First-principles data

AlB3N4 (space group Pmm2), at 2 GPa by LDA → calculated smallest direct gap 2.604 eV
wurtzite BeSe, +3% (0001) biaxial strain by GW (G₀W₀@PBE) → calculated smallest direct gap 4.820 eV [observed: unstrained BeSe (zincblende, F-43m): smallest direct gap = 5.5 eV (direct gap at zone centre)]
trigonal Te by HSE06@PBE → calculated smallest direct gap 0.569 eV [observed: band gap = 0.33 eV (298 K)]
CuCsCl3 (space group C222_1), +1% (001) biaxial strain by HSE → calculated smallest direct gap 0.827 eV [observed: CuCsCl3 (hexagonal, P6122): optical gap = 2.2 eV (film, 298 K, direct, UV-Vis Tauc plot)]
Sn3HfSe6S2, sheet by GGA-PBE → calculated smallest direct gap 0.305 eV
Zn5MgO6 (space group R3), -1% (0001) biaxial strain by GGA-PBE → calculated smallest direct gap 1.348 eV
NbYO4 (space group I-4m2), +2% strain applied along the [110] axis by HSE06@PBE → calculated smallest direct gap 4.214 eV [observed: unstrained NbYO4 (monoclinic fergusonite, C2/c): band gap = 4.55 eV (powder, UV-vis diffuse reflectance)]
h-BN by rSCAN → calculated smallest direct gap 4.101 eV [observed: BN (hexagonal (h-BN), P63/mmc): smallest direct gap = 6.45 eV (film, doped, 300 K, photocurrent excitation spectroscopy)]
GeBiSb3Se7 (space group P3m1) by r²SCAN → calculated smallest direct gap 0.251 eV
ordered Ga0.8Al0.2N (space group I-4) by PBE+D3 → calculated smallest direct gap 2.192 eV [observed: Ga0.8Al0.2N (alloy, P63mc): band gap = 3.81 eV (film, photoluminescence peak)]
CdZnS2 (space group P-4m2), +2.25% biaxial strain in the (001) plane, other dimensions held by HSE06@PBE → calculated smallest direct gap 2.380 eV
K2SbNbO6 (space group P4/mmm) by HSE06@PBE → calculated smallest direct gap 2.942 eV